GeZr₂O₆ [P3̄m1] | MACE-MPA-0 (machine-learned potential) | C44: 160.2 GPa | Poisson's ratio (Voigt–Reuss–Hill average): 0.347 | polycrystalline longitudinal elastic wave velocity vl: 7.253 km/s | polycrystalline shear wave velocity: 3.514 km/s | Debye temperature derived from elastic moduli: 532.9 K
Nb₂WMoSe₈ [Pmm2] | DFT (PBEsol) (remark: doubtful: it includes the strain energy of another functional's geometry) | enthalpy of formation: -0.72 eV atom⁻¹
anatase TiO₂ [I4₁/amd] | CHGNet 0.3.0 (machine-learned potential) | volume per atom: 11.7 Å³ per atom [experiment: volume = 11.35 Å³/atom (298 K, diffraction)]
PdFe [Pm3̄m], in the CoFe lattice | DFT (PBEsol) | DOS within ~0.2 eV of EF: 1.326 states/eV per atom | average electron speed at the Fermi level: 3.173 10⁵ m/s | spin polarization P close to the Fermi level: -72.09 % | C11: 324.8 GPa | C12: 494.4 GPa | C44: 192.7 GPa
In₅AlP₆ [P3m1] | RPBE+D3 | me*: 0.07 m_0
MnGeO3 [R3c] | RPBE | magnetization M: 0.00 μ_B/atom
PtNiSi₂ [Pmn2₁], [010] axis strained uniaxially by -1.5% | DFT (PBEsol) | DOS within ~0.2 eV of EF: 0.277 states/eV per atom | ΔE vs. the undeformed cell: 2.099 meV/atom | σ (uniaxial, tension positive): -3.269 GPa
TeSO₆ [R3̄], at 1.5 gigapascals | DFT (PBE) | volume per atom: 10.2 Å³ per atom
TaMoS₂Se₂ [P6̄m2], -1.5% biaxial strain parallel to (0001) | PBE+D3(BJ) | ΔE vs. the undeformed cell: 7.139 meV/atom | average in-plane normal stress (+ tensile, − compressive): -3.782 GPa
InGaN₂ [P6₃mc], at 4 gigapascals | DFT (PBEsol) | unit-cell parameter a: 3.264 Å | c-axis lattice parameter: 10.60 Å | ρ: 7.218 g/cm^3 | average nearest-neighbor distance: 1.966 Å | shortest Ga–neighbor distance in the first coordination shell: 1.872 Å | longest Ga bond length in the first coordination shell: 2.030 Å
SrHf₂W₂S₆ [P4/mmm] | DFT (PBEsol) | DOS within ~0.4 eV of EF: 0.299 states/eV per atom
Ag₃Cu₃Sn₂ [P6̄m2] | r2SCAN meta-GGA | unit-cell parameter a: 5.842 Å | c-axis lattice parameter: 4.490 Å | ρ: 9.405 g/cm^3 | average nearest-neighbor distance: 2.791 Å | shortest Sn–neighbor distance in the first coordination shell: 2.837 Å | longest Sn bond length in the first coordination shell: 2.922 Å
TaGa₃ [I4/mmm], +1% biaxial strain parallel to (001) | DFT (PBEsol) | volume per atom: 15.8 Å³ per atom [experiment: unstrained TaGa3 (I4/mmm): volume = 16.05 Å³/atom (diffraction)]
layered LiCoO₂ [R3̄m], [0001] axis strained uniaxially by +1% | GW (G0W0@PBE) | calculated band gap Eg: 1.88 eV
SrBaHf₂O₆ [P4/mmm] | DFT (PBE) (remark: doubtful: it includes the strain energy of another functional's geometry) | enthalpy of formation: -3.42 eV atom⁻¹
PbTiO₃ [Amm2] | DFT (PBE) | one-third of the trace of the high-frequency dielectric tensor: 7.363 | polarization-averaged long-wavelength refractive index: 2.713 [experiment: PbTiO3 (P4mm): electronic permittivity = 7 (300 K), refractive index = 2.6977 (at 589 nm)]